{"formula": "beta-HgS", "case": "[110], [001] shear strain component = +3.6%", "xc": "r2SCAN", "remark": "without LO-TO splitting", "top zone-centre optical mode [cm^-1]": 160, "observed": "HgS (F-43m): highest zone-centre phonon 177 cm⁻¹ (film, optical spectra)"}
{"formula": "tetragonal Cu2InPSe4", "sg": "I-42m, No. 121", "xc": "r2SCAN", "remark": "without LO-TO splitting", "top zone-centre optical mode [cm^-1]": 228}
{"formula": "orthorhombic AlGa3P3N", "sg": "Amm2, No. 38", "xc": "PBEsol", "remark": "without LO-TO splitting", "top zone-centre optical mode [cm^-1]": 461}
{"formula": "tetragonal CoTi2", "sg": "I4/mcm, No. 140", "xc": "HSE06", "remark": "without LO-TO splitting", "top zone-centre optical mode [cm^-1]": 294}
{"formula": "rhombohedral ordered Cs1.5Li1.5Bi", "sg": "R-3m, No. 166", "xc": "MACE-MPA-0 (machine-learned potential)", "remark": "without LO-TO splitting", "top zone-centre optical mode [cm^-1]": 404}
{"formula": "trigonal Sc2CH2", "sg": "P-3m1, No. 164", "case": "(0001) in-plane biaxial strain of +1%", "xc": "r2SCAN", "remark": "without LO-TO splitting", "top zone-centre optical mode [cm^-1]": 1168}
{"formula": "monoclinic PtRuTiHfSb2", "sg": "Cc, No. 9", "case": "uniaxial strain ε = +0.8% along [010]", "xc": "r2SCAN", "remark": "without LO-TO splitting", "top zone-centre optical mode [cm^-1]": 253}
{"formula": "trigonal Sn3ZrS7Se", "sg": "P3m1, No. 156", "case": "[11-20], [1-100] shear strain component = +1.12%", "xc": "PET-MAD-S 1.6+D3(BJ) (machine-learned potential)", "remark": "without LO-TO splitting", "top zone-centre optical mode [cm^-1]": 363}